First-principles data

crystal, space group, system, lab value, functional, remark, result
rhombohedral ordered NaBr₀.₅I₀.₅, "R3̄m, #166", -, -, GW (G0W0@PBEsol), -, theoretical minimum direct band gap 5.484 eV
BaF2, P63/mmc, at 8 GPa, BaF2 (Fm-3m) at ambient pressure: smallest direct gap 11.0 eV (far-UV reflectance), WC, -, theoretical minimum direct band gap 5.893 eV
tetragonal Fe₂Pr₂O₃Se₂, "I4/mmm, #139", -, -, SOGGA, doubtful: it includes the strain energy of another functional's geometry, enthalpy of formation -1.89 eV/atom
monoclinic Sr₂CPNIBr, "Pm, #6", -, -, PBEsol, -, me* 1.35 m₀
rhombohedral Sn₂AgSb, "R3̄m, #166", (0001) in-plane biaxial strain of -1.5%, -, r2SCAN, -, lattice parameter a 4.174 Å; c 20.72 Å; calculated density 7.439 g cm⁻³; avg. NN distance rNN 2.931 Å; shortest Ag nearest-neighbour distance 2.895 Å; distance from silver to the furthest atom in its first coordination sphere 2.895 Å
orthorhombic Ni₄Co₂FeMn, "Pmm2, #25", -, -, r2SCAN, -, calculated density 8.648 g cm⁻³; avg. NN distance rNN 2.475 Å; lattice parameter a 3.460 Å; lattice parameter b 3.576 Å; c 7.192 Å; average nearest-neighbor distance at the 12-coordinate Co site 2.504 Å
CaIn2Se4, P-42m, -, -, r2SCAN, -, lowest Γ-point phonon frequency excluding acoustic modes (imaginary reported as negative) 52.87 cm^-1
rhombohedral AlRhSr₂, "R3m, #160", -, -, PBEsol, -, DOS within ~0.2 eV of EF 0.729 states/eV per atom; mean carrier speed at the Fermi energy 4.188 10⁵ m/s